Simulation summary

Ti2WHf3N6 (C2/m), on the lattice of Hf3ZrTi2N6
functional: LDA
electronic DOS in a window of about ±0.4 eV centered on the Fermi energy: 0.444 states/eV per atom

TiSn3Se8 (R-3m)
functional: PBEsol
electronic DOS in a window of about ±0.4 eV centered on the Fermi energy: 0.435 states/eV per atom

Ti3HfSi8 (Imm2)
functional: PBEsol
electronic DOS in a window of about ±0.4 eV centered on the Fermi energy: 0.291 states/eV per atom

W3MoTe8 (Pm), -2.4% uniaxial strain along [100]
functional: optB88-vdW
remark: doubtful: the cells may differ in a second way, such as a distortion that only some of them made, so their differences needn't come from the stated change
electronic DOS in a window of about ±0.4 eV centered on the Fermi energy: 0.276 states/eV per atom

Co9WTa2 (R3m), +1.5% uniaxial strain along [11-20], other dimensions held
functional: PBEsol
electronic DOS in a window of about ±0.4 eV centered on the Fermi energy: 0.996 states/eV per atom
strain energy: 3.686 meV per atom
uniaxial stress (tension positive): 6.930 GPa

TaBiSb2O10 (Pm)
functional: PBEsol
remark: doubtful
electronic DOS in a window of about ±0.4 eV centered on the Fermi energy: 0.189 states/eV per atom

Mg4As2S (P3m1), P3m1 order with 25% unlike pairs
functional: PBEsol
electronic DOS in a window of about ±0.4 eV centered on the Fermi energy: 0.295 states/eV per atom
highest Γ-point phonon frequency of the simulation cell: 413.9 cm^-1
energy relative to the P-6m2 ordering with 100% unlike pairs: 98.95 meV per atom

Mo2Re2SeTe7 (Pm)
functional: r2SCAN+rVV10
electronic DOS in a window of about ±0.4 eV centered on the Fermi energy: 0.406 states/eV per atom

Rb4Au7Sn2 (R-3m), +1.5% uniaxial strain along [0001], other dimensions held
functional: r²SCAN
electronic DOS in a window of about ±0.4 eV centered on the Fermi energy: 0.246 states/eV per atom
strain energy: 1.371 meV per atom
uniaxial stress (tension positive): 0.942 GPa

WIn8SSe6 (P3m1), at 0.5 GPa
functional: rVV10
electronic DOS in a window of about ±0.4 eV centered on the Fermi energy: 0.321 states/eV per atom

Ir3RuO8 (C2/m), +3% shear strain between [001] and [100]
functional: PBE
electronic DOS in a window of about ±0.4 eV centered on the Fermi energy: 0.473 states/eV per atom

LiCuTi4S8 (F-43m), +2% uniaxial strain along [111], other dimensions held
functional: GFN1-xTB (tight binding)
electronic DOS in a window of about ±0.4 eV centered on the Fermi energy: 0.928 states/eV per atom
strain energy: 2.579 meV per atom
uniaxial stress (tension positive): 2.167 GPa

NbTa2PS10 (Pmm2)
functional: PBEsol
electronic DOS in a window of about ±0.4 eV centered on the Fermi energy: 0.428 states/eV per atom

GaCuFeCr (P4mm)
functional: PBEsol
electronic DOS in a window of about ±0.4 eV centered on the Fermi energy: 0.812 states/eV per atom
largest local magnetic moment (spin contribution): 2.848 μB

Ta5Ti3C4 (P3m1), -0.5% uniaxial strain along [0001]
functional: PW91
remark: doubtful: the average over energy may be far from the value at the Fermi level itself, and can even change the other way
electronic DOS in a window of about ±0.4 eV centered on the Fermi energy: 0.617 states/eV per atom

WTaTiN3 (Pm)
functional: PBEsol
electronic DOS in a window of about ±0.4 eV centered on the Fermi energy: 0.209 states/eV per atom

Ga3Y (Pm-3m)
functional: LDA+U
electronic DOS in a window of about ±0.4 eV centered on the Fermi energy: 0.357 states/eV per atom

Al2GaSb3 (P-3m1)
functional: PBE
electronic DOS in a window of about ±0.4 eV centered on the Fermi energy: 0.550 states/eV per atom

AlAs (Cmcm)
functional: PBE
remark: doubtful
electronic DOS in a window of about ±0.4 eV centered on the Fermi energy: 0.381 states/eV per atom
ΔE relative to the ZB phase: 281.9 meV per atom

Mo4Ti4C5 (Cm), +2% biaxial strain in the (010) plane
functional: LDA
electronic DOS in a window of about ±0.4 eV centered on the Fermi energy: 0.540 states/eV per atom

AlCrTiC (P3m1), at 2 GPa
functional: r²SCAN
electronic DOS in a window of about ±0.4 eV centered on the Fermi energy: 0.589 states/eV per atom

Mo3WO8 (P2/m)
functional: LDA
electronic DOS in a window of about ±0.4 eV centered on the Fermi energy: 0.346 states/eV per atom

TiSiGe (Pnma)
functional: PBE
electronic DOS in a window of about ±0.4 eV centered on the Fermi energy: 0.603 states/eV per atom

Ni3CoSi8 (R-3m)
functional: PBE
electronic DOS in a window of about ±0.4 eV centered on the Fermi energy: 0.203 states/eV per atom

MnTe (Cmcm), +1.2% uniaxial strain along [010]
functional: PBEsol
electronic DOS in a window of about ±0.4 eV centered on the Fermi energy: 0.694 states/eV per atom
largest local magnetic moment (spin contribution): 3.396 μB
strain energy: 0.485 meV per atom
uniaxial stress (tension positive): 0.837 GPa
observed: unstrained MnTe (hexagonal NiAs type, P63/mmc): ordered moment = 4.8 μB (for Mn, neutron diffraction)

Hf3C2N (C2/m)
functional: revTPSS
electronic DOS in a window of about ±0.4 eV centered on the Fermi energy: 0.189 states/eV per atom

Sn2TeSe (Pmc21), on the lattice of Ge2TeSe
functional: r2SCAN+rVV10
electronic DOS in a window of about ±0.4 eV centered on the Fermi energy: 0.099 states/eV per atom

HfTi4Se10 (P-3m1), -1.5% uniaxial strain along [1-100]
functional: PBE+D3(BJ)
electronic DOS in a window of about ±0.4 eV centered on the Fermi energy: 0.300 states/eV per atom
strain energy: 1.802 meV per atom
uniaxial stress (tension positive): -1.637 GPa

W3NbS8 (Pmm2), +1% biaxial strain in the (010) plane
functional: GFN1-xTB (tight binding)
electronic DOS in a window of about ±0.4 eV centered on the Fermi energy: 0.316 states/eV per atom
strain energy: 2.381 meV per atom
average of the two in-plane principal stresses (tension taken as positive): 1.991 GPa

Cr7Mo6 (R-3m)
functional: TPSS
electronic DOS in a window of about ±0.4 eV centered on the Fermi energy: 1.149 states/eV per atom

VMnO4 (Cmcm), -1.5% uniaxial strain along [100]
functional: LDA
electronic DOS in a window of about ±0.4 eV centered on the Fermi energy: 0.425 states/eV per atom
spin polarisation of the electronic states near the Fermi level: -74.84 %
largest local magnetic moment (spin contribution): 1.927 μB
strain energy: 1.394 meV per atom
uniaxial stress (tension positive): -2.676 GPa

Sc5YN6 (P-3m1), +1.2% biaxial strain in the (0001) plane
functional: PBE
electronic DOS in a window of about ±0.4 eV centered on the Fermi energy: 0.037 states/eV per atom